Computed values

- CuInSe2 in P-4m2, +3% uniaxial strain along [001], other dimensions held: DFT (PBE) (remark: without LO-TO splitting) highest zone-center phonon frequency 190 cm-1; vs experimental value: unstrained CuInSe2 (I-42d): highest zone-centre phonon = 212 cm⁻¹ (unpolarised far-infrared reflectivity)
- Ti$_2$ZrHf$_2$N$_5$ in Cm, +2.4% equibiaxial strain in (010), other strain components zero: DFT (PBE) mean distance to the nearest neighbour 2.224 Å, shortest distance from N to its first shell of neighbours 2.207 Å, longest distance from N to its first shell of neighbours 2.346 Å
- layered hexagonal ScN, under uniaxial strain of -1% in the [0001] direction: DFT (PBEsol) lowest optical phonon at the zone centre (negative if imaginary) 283.9 cm⁻¹
- PbCdS$_2$ in R3m, lattice fixed to that of CdHgS$_2$: DFT (PBEsol) calculated smallest direct gap 1.613 eV
- hcp Cd: r2SCAN meta-GGA lowest optical phonon at the zone centre (negative if imaginary) 35.29 cm⁻¹
- Si$_3$Sb$_4$ in P6$_3$/m: TPSS calculated band gap 0.00 eV
- Fe4GeSi3 in R3, +3% biaxial strain in the (0001) plane, other dimensions held: MACE-MPA-0 (machine-learned potential) energy relative to the unstrained cell 23.84 meV/atom, mean in-plane stress, positive in tension 10.24 GPa
- LuTaO4 in P21/c: SevenNet-0 (machine-learned potential) bulk modulus 78 GPa
- HfZr3O8 in I-42m, -2% uniaxial strain along [110]: DFT (PBEsol) mean transverse strain 0.707 %
- CrMoO6 in P4/n: DFT (PBE) (remark: doubtful) density 3.432 g/cm³, mean distance to the nearest neighbour 1.714 Å, lattice constant a 4.928 Å, lattice constant c 9.721 Å, mean distance from the Cr site to its 5 nearest neighbours 1.753 Å
- MnCoP in P$\bar{6}$2m: MACE-MPA-0 (machine-learned potential) bulk modulus 147 GPa
- B2 AlCo in Pm$\bar{3}$m: PBE+SOC (remark: without LO-TO splitting) highest zone-center phonon frequency 327 cm-1
- LuSi$_2$NbO$_8$ in I$\bar{4}$m2: MACE-MPA-0 (machine-learned potential) elastic constant C44 82.69 GPa, Poisson's ratio (Hill average) 0.306, longitudinal speed of sound in a polycrystal 7.515 km/s, transverse speed of sound in a polycrystal 3.975 km/s, elastic Debye temperature 591.9 K
- Sc2Fe3Ge5 in Ibam: DFT (PBE) lattice constant a 9.312 Å, lattice constant b 12.05 Å, lattice constant c 5.452 Å
- GeSb$_2$Te$_4$ in I$\bar{4}$m2: PW91 formation energy 0.01 eV/atom; vs experimental value: GeSb2Te4 (layered tetradymite-like, R-3m): formation enthalpy = -0.1172 eV/atom (298 K, silver-saturated, extrapolated from 455-505 K, EMF of galvanic cells)
- ZrSi$_3$C$_4$ in P3m1: HSE03 calculated band gap 1.40 eV
- AlSc$_3$N$_4$ in Pm, (010) biaxial strain, ε = -1%: DFT (PBE) volume 12.7 Å³/atom
- Al$_2$AgCuSe$_4$ in I$\bar{4}$, (001) biaxial strain, ε = +1%: DFT (PBEsol) strain normal to the (001) plane -1.361 %
- Be$_2$SbTaAs$_4$ in Pmm2: MS2 density of states within about 0.2 eV of the Fermi level 0.418 states/eV per atom
- Al$_2$GaN$_3$ in P3m1, under uniaxial strain of +3% in the [0001] direction: DFT (PBEsol) energy relative to the unstrained cell 11.61 meV/atom, uniaxial stress, positive in tension 11.58 GPa
- Ir3PdGeSi3 in Pm: DFT-LDA density 12.10 g/cm³, mean distance to the nearest neighbour 2.411 Å, lattice constant a 5.476 Å, lattice constant b 3.418 Å, lattice constant c 6.159 Å, β of the conventional cell 90.35 °
- Mg2CdWTe6 in Pmmn: DFT (PBE) (remark: doubtful: it includes the strain energy of another functional's geometry) energy relative to the Imm2 structure -8.30 meV/atom
- Gd4CuCoO8 in Cmmm: PBE+U net magnetic moment 2.14 μB/atom
- NbHfRu$_4$Si$_4$ in P4/mmm: r2SCAN meta-GGA volume 15.1 Å³/atom
- Ga$_2$NP in P3m1, under uniaxial strain of -1.2% in the [0001] direction: DFT (PBEsol) density of states within about 0.2 eV of the Fermi level 0.081 states/eV per atom, energy relative to the unstrained cell 1.558 meV/atom, uniaxial stress, positive in tension -2.705 GPa
- EuMn₄P₁₂ in Im-3, No. 204: PBE+U volume 14.9 Å³/atom
- C15 Al$_2$Ca: DFT (PBE) formation energy -0.32 eV/atom; vs experimental value: formation enthalpy = -100 kJ/mol
- bixbyite La$_2$O$_3$: r2SCAN meta-GGA (remark: doubtful: it includes the strain energy of another functional's geometry) formation energy -3.76 eV/atom; vs experimental value: La2O3 (A-type, P-3m1): formation enthalpy = -3.719 eV/atom
- InScN$_2$ in R$\bar{3}$m, -4.5% uniaxial deformation along [0001], cell otherwise fixed: revPBE (remark: doubtful: it includes the strain energy of another functional's geometry) energy relative to the unstrained cell 61.00 meV/atom
- LaTl2 in P63/mmc: DFT (PBEsol) formation energy -0.38 eV/atom
- β-Si$_3$N$_4$, (10$\bar{1}$0) biaxial strain, ε = +1%: SevenNet-0+D3(BJ) (machine-learned potential) energy relative to the unstrained cell 2.907 meV/atom, mean in-plane stress, positive in tension 4.402 GPa
- RuAl2 in P4/mmm: DFT-LDA density of states within about 0.2 eV of the Fermi level 0.348 states/eV per atom, mean Fermi velocity 8.558 10⁵ m/s